Simulation summary

| crystal | space group | functional | result | experimental value |
|---|---|---|---|---|
| hexagonal BaCoO$_3$ | - | r2SCAN+U | theoretical minimum direct energy gap 1.44 eV | - |
| AlWO$_2$Cl$_4$ | Cmcm | r2SCAN+U+rVV10 | theoretical minimum direct energy gap 1.51 eV | - |
| SrGaS3 | Pbca | r2SCAN+rVV10 | theoretical minimum direct energy gap 2.77 eV | - |
| LaRuSiO$_5$ | P$\bar{1}$ | HSE06 | theoretical minimum direct energy gap 1.30 eV; density ρ 5.93 g/cm3 | - |
| orthorhombic I | - | HSE06 | theoretical minimum direct energy gap 1.97 eV | band gap 1.3 eV |
| GaV$_2$O$_4$ | I4$_1$/amd | r2SCAN+U | theoretical minimum direct energy gap 0.36 eV | - |
| Zn$_2$Sc$_2$O$_5$ | C2/c | r2SCAN | theoretical minimum direct energy gap 3.46 eV | - |
| GdCuCr$_4$S$_8$ | F$\bar{4}$3m | HSE06 | theoretical minimum direct energy gap 2.29 eV | - |